crystal & space group & case & functional & remark & result & lab value \\
\hline
MgTl$_{2}$SiS$_{4}$ & I-42m, No. 121 & - & PET-OMat-S (machine-learned potential) & - & atomic volume 24.9 Å^3/atom & - \\
Co$_{3}$Ag$_{2}$Ru$_{3}$ & P3m1, No. 156 & - & LDA & not the ground state; doubtful: it includes the strain energy of another functional's geometry & formation energy 0.31 eV atom⁻¹ & - \\
VB$_{2}$ (vanadium diboride) & P6$_{3}$/mmc, No. 194 & - & SevenNet-l3i5 (machine-learned potential) & - & atomic volume 8.4 Å^3/atom & VB2 (P6/mmm): volume 7.82 Å³/atom (diffraction) \\
In$_{3}$Si$_{2}$Bi$_{2}$ & C2/m, No. 12 & - & LDA & - & computed band gap E$_{g}$ 0.00 eV & - \\
CoPdNi4 & P3m1 & +2.4% uniaxial strain along [11-20] & r²SCAN & - & D(E) averaged from about 0.2 eV below to about 0.2 eV above E$_{F}$ 1.154 states/eV per atom; spin polarization around the Fermi energy -73.25 %; maximum atom-resolved spin moment 2.027 Bohr magnetons; strain-induced change in total energy 4.608 meV/atom; σ (uniaxial, tension positive) 4.935 GPa & - \\
BaZrN$_{2}$ & P4/nmm, No. 129 & - & PBEsol & - & atomic volume 17.8 Å^3/atom & - \\
Ge$_{2}$MnSe$_{4}$ & R-3m, No. 166 & - & HSE12s & - & magnetic moment per atom 0.55 μB/atom & - \\
Al2Se5 & C2/m & -1% uniaxial strain along [010] & r2SCAN+D3(BJ) & - & unit-cell edge length a 12.78 Å; cell parameter along the b axis 3.737 Å; lattice constant c 9.056 Å; crystallographic density D$_{x}$ 4.295 g cm⁻³; mean NN distance 2.408 Å; shortest Se nearest-neighbour distance 2.334 Å & - \\
Na2ScBiS4 & P2/m & - & PBEsol & - & Hill shear modulus 30.51 GPa; polycrystalline Young's modulus (Hill) 75.83 GPa; Poisson's ratio (Voigt–Reuss–Hill average) 0.243; longitudinal wave speed c$_{L}$ in a polycrystal 4.676 km/s; v$_{t}$ (polycrystal) 2.726 km/s & - \\
TaMo$_{2}$S$_{5}$Se & P3m1, No. 156 & - & LDA (VWN) & - & D(E) averaged from about 0.2 eV below to about 0.2 eV above E$_{F}$ 0.279 states/eV per atom & - \\
ordered Cs$_{0.25}$K$_{0.25}$Rb$_{0.5}$BrF & Amm2, No. 38 & - & r2SCAN+D4 & - & atomic volume 27.0 Å^3/atom & - \\
Ag4CuAu3As4 & I-42m & - & PBEsol+D3 & doubtful: it includes the strain energy of another functional's geometry & formation energy 0.14 eV atom⁻¹ & - \\
Fe$_{7}$Pd & R-3m, No. 166 & - & EAM (force field) & - & Hill shear modulus 75.40 GPa; polycrystalline Young's modulus (Hill) 198.1 GPa; C$_{11}$ 301.5 GPa; C$_{12}$ 125.6 GPa; C$_{13}$ 103.2 GPa; C$_{33}$ 324.7 GPa & - \\
TiCoGe & P6$_{3}$/mmc, No. 194 & on the lattice of MnCoGe & PBEsol & - & computed band gap E$_{g}$ 0.00 eV & - \\
Mg$_{4}$Zn$_{2}$S$_{4}$TeSe & Cm, No. 8 & - & r²SCAN & - & atomic volume 23.7 Å^3/atom & - \\
YTi2N3 & I4/mmm & at 3 GPa & LDA & - & D(E) averaged from about 0.2 eV below to about 0.2 eV above E$_{F}$ 0.386 states/eV per atom & - \\
ordered Ga$_{0.5}$Al$_{0.5}$P & P3m1, No. 156 & +3.6% shear strain between [1-100] and [0001] & PBEsol & - & lowest Γ-point phonon frequency excluding acoustic modes (imaginary reported as negative) 85.97 1/cm; lattice thermal conductivity (κ$_{xx}$ + κ$_{yy}$ + κ$_{zz}$)/3 at 300 K 47.97 W/m-K; κ$_{lat}$ ⊥ c at 300 K 51.69 W/m-K; c-axis lattice thermal conductivity at 300 K 40.52 W/m-K; mean phonon thermal conductivity κ$_{ph}$ at 300 K, excluding phonon-isotope scattering 49.03 W/m-K & - \\
ordered MgAl$_{0.25}$Ga$_{0.75}$AsO & P1, No. 1 & - & PBEsol & doubtful & static k value 14.0 & - \\
Sc3AlPb & Pm-3m & - & LDA & - & atomic volume 24.8 Å^3/atom & - \\
ordered Zr$_{0.5}$Ti$_{0.5}$V$_{2}$Mo$_{3}$ & C2/m, No. 12 & - & LDA & - & computed band gap E$_{g}$ 0.00 eV & - \\
ordered Sn$_{0.5}$Ge$_{0.5}$S$_{2}$ & I-4, No. 82 & +3% biaxial strain in the (100) plane & LDA & without LO-TO splitting & highest phonon wavenumber at q = 0 (without LO–TO splitting) 381 1/cm & - \\
Rb$_{4}$AgH$_{5}$ & R-3m, No. 166 & - & PBEsol & - & hole effective mass (harmonic mean over directions) 0.902 m_0 & - \\
VIrGe & F-43m, No. 216 & - & PET-OMat-S (machine-learned potential) & - & lowest Γ-point phonon frequency excluding acoustic modes (imaginary reported as negative) 210.6 1/cm; lattice thermal conductivity (κ$_{xx}$ + κ$_{yy}$ + κ$_{zz}$)/3 at 300 K 26.12 W/m-K; mean phonon thermal conductivity κ$_{ph}$ at 300 K, excluding phonon-isotope scattering 26.81 W/m-K & - \\
Mg$_{2}$Sc$_{2}$Ag$_{3}$Zn & P-4m2, No. 115 & - & HSE12s & - & atomic volume 19.1 Å^3/atom & - \\